- Sc<sub>2</sub>TaNbO<sub>8</sub> (No. 82), under biaxial strain of -3% in the (001) plane, other dimensions fixed: r2SCAN+D3(BJ)-ATM electron effective mass m* 2.99 m_e
- B27-titanium monoboride, ε<sub>biax</sub> = -0.5% in the (001) plane: PET-OMat-S (machine-learned potential) volume 11 A^3/atom [expt.: unstrained TiB (Pnma): volume = 10.67 Å³/atom (diffraction)]
- hafnium(IV) silicate (HfSiO<sub>4</sub>) (No. 65), under +1.5% shear between [010] and [100]: GW (G₀W₀@PBE) theoretical E<sub>g</sub> 3.8 eV [expt.: unstrained HfSiO4 (amorphous): band gap = 6.0 eV]
- MoW<sub>3</sub>Te<sub>8</sub> (No. 6), -1.2% [100] uniaxial strain: PBE+D3(BJ) density of states within about 0.4 eV of the Fermi energy 0.296 states/eV per atom, E<sub>strain</sub> 1.532 meV atom⁻¹, stress along the uniaxial loading direction (positive for tension) -1.716 GPa
- SnSi<sub>5</sub>C<sub>6</sub> (No. 8), under biaxial strain of -3% in the (001) plane, other dimensions fixed: GFN1-xTB (tight binding) hole effective mass (harmonic mean over directions) 0.789 m_e, E<sub>strain</sub> 34.62 meV atom⁻¹, mean in-plane stress σ<sub>∥</sub> (positive = tensile) -17.14 GPa
- NaLiB<sub>2</sub>H<sub>8</sub> (No. 38): PBEsol theoretical E<sub>g</sub> 6.4 eV
- Na<sub>4</sub>LiF<sub>5</sub> (No. 166), +0.5% [0001] uniaxial strain: PBEsol theoretical E<sub>g</sub> 6.3 eV
- B2 RuTa (Pm-3m): r2SCAN density of states within about 0.2 eV of the Fermi energy 1.506 states/eV per atom, average v<sub>F</sub> 3.454 10⁵ m/s
- SnGeSi<sub>2</sub>O<sub>8</sub> (No. 12): rigid-ion Morse (force field) volume 9 A^3/atom
- aluminum orthotantalate (AlTaO<sub>4</sub>) (No. 36), ε<sub>biax</sub> = +2.25% in the (001) plane: MACE-MPA-0 (machine-learned potential) E<sub>strain</sub> 11.04 meV atom⁻¹, mean in-plane stress σ<sub>∥</sub> (positive = tensile) 6.397 GPa
- SnSeS (No. 74): SCAN theoretical min. direct gap 0.663 eV
- Pb<sub>3</sub>SnTi<sub>2</sub>O<sub>9</sub> (No. 99): HSE06 theoretical min. direct gap 3.369 eV